Simulation summary

Formula  Space group  Case  Method  Remark  Static dielectric constant  measured
monoclinic B<sub>5</sub>P<sub>2</sub>AsBi<sub>2</sub>  C2, No. 5  at 10 GPa  GGA-PBEsol  -  13  -
rock salt thallium bromide  -  -  GGA-PBEsol  -  18  TlBr (Pm-3m): static permittivity = 29.8 (table mostly at 300 K)
rhombohedral Sc<sub>4</sub>In<sub>3</sub>N<sub>7</sub>  R3m, No. 160  -  r²SCAN  -  41  -
rhombohedral SrCO<sub>3</sub> (strontium carbonate)  R3m, No. 160  -  r²SCAN  -  8  SrCO3 (strontianite): static permittivity = 8.85 (at 167 kHz)
LaPtSbO6  P312  -0.8% biaxial strain in the (0001) plane  r²SCAN  -  13  -
BeGeP2  I-42d  -  GGA-PBEsol  doubtful  12  -
rhombohedral ZnSiN<sub>2</sub> (zinc silicon nitride)  R-3m, No. 166  -  GGA-PBEsol  -  43  -
rhombohedral Sr<sub>4</sub>N<sub>2</sub>ClI  R-3m, No. 166  -  GGA-PBEsol  -  16  -
monoclinic Rb<sub>5</sub>Na<sub>3</sub>S<sub>4</sub>  Pm, No. 6  -  GGA-PBEsol  -  9  -
CaSbO2Cl  P21/m  +2% biaxial strain in the (001) plane, other dimensions held  r²SCAN  -  16  -
CaMg2H6  P4/mmm  +2.4% biaxial strain in the (110) plane, other dimensions held  LDA  -  14  -
tetragonal RbNa<sub>2</sub>SbO<sub>4</sub>  I-42m, No. 121  +1% biaxial strain in the (001) plane  r2SCAN+D3(BJ)  -  6  -
Sr2Cd2In6O12Te  Fmm2  -  GGA-PBEsol  doubtful  10  -
wolframite-type magnesium tungstate  P2/c, No. 13  +0.8% biaxial strain in the (001) plane  GGA-PBEsol  -  14  unstrained MgWO4 (P2/c): static permittivity = 18 (298 K, eps11 component, 5-500 kHz)
rhombohedral Mg<sub>4</sub>ZnS<sub>3</sub>Se<sub>2</sub>  R3m, No. 160  -0.5% biaxial strain in the (0001) plane  GGA-PBEsol  -  7  -
tetragonal MgHgZn<sub>2</sub>Te<sub>4</sub>  P-4m2, No. 115  -  GGA-PBEsol  doubtful  13  -
trigonal RbLiZnTe<sub>2</sub>  P3m1, No. 156  -  r²SCAN  doubtful  10  -
Mg2V2O7  P-1  -3% biaxial strain in the (010) plane, other dimensions held  r²SCAN  -  11  unstrained Mg2V2O7 (P-1): static permittivity = 10.5 (polycrystal, microwave dielectric measurement)
CdMgSSe  Pmm2  -  r²SCAN  -  8  -
rhombohedral PbBi<sub>2</sub>HfO<sub>6</sub>  R3, No. 146  -  GGA-PBEsol  -  45  -
trigonal CsCdTlCl<sub>6</sub>  P312, No. 149  -  r²SCAN  -  7  -
two-layer pseudowollastonite (CaSiO3)  C2/c  -1% biaxial strain in the (001) plane  r²SCAN  -  9  unstrained CaSiO3 (α, C2/c): static permittivity = 6.82 (ceramic, microwave frequency)
orthorhombic Ge<sub>2</sub>N<sub>2</sub>O  Cmc2<sub>1</sub>, No. 36  +2% uniaxial strain along [010]  GGA-PBEsol  -  8  -
6H-zinc sulfide  -  at 4.5 GPa  r²SCAN  -  8  ZnS (ZnS type) at ambient pressure: static permittivity = 8.3